Calculated properties

Crystal	Space group	Case	expt.	Method	Remark	Theoretical energy gap [eV]
orthorhombic CsPbBr3	#62	-	-	mBEEF	-	3.4
ZrRuCoGa	#216	(110)-oriented surface, film 6.5 angstroms in thickness	-	DFT (LDA)	-	0.0
LaGa6	#125	(101)-oriented surface, film 11.8 angstroms in thickness	-	DFT-HSE06	-	0.0
Mg2RhSi	#194	(10-10)-oriented surface, film 10.8 angstroms in thickness	-	HSE03	-	0.0
La3Y2	#166	(0001)-oriented surface, film 14.6 angstroms in thickness	-	DFT (LDA)	-	0.0
VHf2NbC4	#12	-	-	HSEsol	-	0.0
TaNbMoP3	#8	(010)-oriented surface, film 8.2 angstroms in thickness	-	DFT-HSE06	-	0.0
Sn4PtS3Se7	Cm	sheet, 2 layers	-	DFT-HSE06	-	1.5
Zr4CoAg	P4/mcc	(101) surface, 8.3 Å film	-	HISS	-	0.0
FeSeO4	#31	-	-	r2SCAN+rVV10	not the ground state	0.9
RuSn4	Ccce	(110) surface, 11.0 Å film	-	DFT-r2SCAN	-	0.0
HfSn4S9Se	#8	-	-	HSEsol	-	1.3
RuCo4Ni	#38	(010)-oriented surface, film 3.8 angstroms in thickness	-	DFT-HSE06	-	0.0
Pt3Au	#123	(110)-oriented surface, film 7.9 angstroms in thickness	-	DFT-r2SCAN	-	0.0
W4Pt5Cu	#123	(110)-oriented surface, film 7.7 angstroms in thickness	-	HISS	-	0.0
V2Co2Zn	#127	-	-	DFT-HSE06	-	0.0
NbNi2Al5	#139	(100)-oriented surface, film 7.9 angstroms in thickness	-	DFT-HSE06	-	0.0
AgSi2As3	#9	-	-	DFT-r2SCAN	-	0.2
YIrGa	#62	(001)-oriented surface, film 3.8 angstroms in thickness	-	SCAN+rVV10	-	0.0
AsP	#11	2D slab, 4 layers thick	bulk AsP (alloy, Cmce): band gap = 0.23 eV (FTIR absorption)	vdW-DF2	-	0.5
Ta2CoAl3	#166	-	-	BEEF-vdW	-	0.0
ordered LiAl0.5Ga0.5TeSe	#1	-	-	DFT-r2SCAN	-	2.5
SrMg2PtGe	#107	(100)-oriented surface, film 8.8 angstroms in thickness	-	DFT-HSE06	-	0.0
NiTaO4	#109	(100)-oriented surface, film 9.8 angstroms in thickness	-	DFT-r2SCAN	-	0.2